According to DFT-PBEsol, Ni4PtAl5 (P4/mmm) has a formation energy of -0.7 eV/atom.
At the DFT-PBEsol level, Cu2 In1 Pt1 (P4/mmm, No. 123) (remark: without LO-TO splitting) shows a highest zone-center phonon frequency of 214 cm-1.
At the DFT-PBEsol level, Al1 B2 N3 (P-4m2, No. 115) shows a volume of 7 Å³/atom.
At the DFT-HSE06 level, GaAl2N3 (P3m1) (-1% uniaxial strain along [0001]) shows a calculated smallest direct gap of 4.437 eV. In the lab, GaAl2N3 (alloy, P63mc) shows a band gap of 4.87 eV (film, optical transmittance and reflectance).
At the DFT-r2SCAN level, ordered Hf<sub>0.5</sub>Ti<sub>1.5</sub>Zr<sub>2</sub>N (Fmmm, No. 69) shows a mean distance from Ti to its 2 nearest neighbours of 2.098 Å.
According to Vashishta (force field), alpha-quartz silicon(IV) oxide (-1% equibiaxial strain in (0001)) has an energy relative to the unstrained cell of 0.591 meV/atom and a mean in-plane stress, positive in tension of -0.768 GPa.
According to DFT-HSE06, Hf1 N4 Y3 (Cmmm, No. 65) has a calculated band gap of 0.0 eV.
At the DFT-r2SCAN level, Ni1 Y1 Zn4 (P-6m2, No. 187) shows a phonon-limited resistivity at 300 K of 27 μΩ cm.
At the DFT-r2SCAN level, La1 Pd1 Si1 (P-6m2, No. 187) (+2.4% uniaxial deformation along [1-100]) shows a lattice constant a of 4.305 Å, a lattice constant c of 4.312 Å, a density of 6.681 g/cm³, a mean distance to the nearest neighbour of 2.717 Å, a shortest distance from La to its first shell of neighbours of 3.245 Å and a longest distance from La to its first shell of neighbours of 3.331 Å.
At the DFT (LDA) level, ordered Zr<sub>0.5</sub>Ti<sub>0.5</sub>Te<sub>2</sub> (P2/m, No. 10) (-1% uniaxial deformation along [001]) (remark: doubtful) shows a density of states within about 0.2 eV of the Fermi level of 0.379 states/eV per atom.
At the DFT-r2SCAN level, Ba3 Bi2 Ca2 O2 (P-4m2, No. 115) shows a volume of 31 Å³/atom.
According to DFT-r2SCAN, N1 Ru1 W2 (P-6m2, No. 187) has a volume of 13 Å³/atom.
According to DFT-PBEsol, Ca1 Cl6 Mg1 Tl2 (R-3, No. 148) has a mean electronic relative permittivity of 3.629, a long-wavelength refractive index (mean over directions) of 1.905 and a birefringence (extraordinary less ordinary index) of -0.032.
According to r²SCAN+D3(BJ)-ATM, ZnN6 (C2) has a mean electronic relative permittivity of 2.924 and a long-wavelength refractive index (mean over directions) of 1.710.
According to DFT-PBEsol, Ta<sub>2</sub>O<sub>5</sub> (tantalum(V) oxide) (Pmmn, No. 59) (external pressure of 20 GPa) has a calculated band gap of 2.2 eV. Measurements on Ta2O5 (phase not stated) at ambient pressure find a band gap of 4.2 eV (300 K).
According to rVV10, Pt2 Se6 Sn1 (C2/m, No. 12) has a lowest optical phonon at the zone centre (negative if imaginary) of 58.26 cm⁻¹.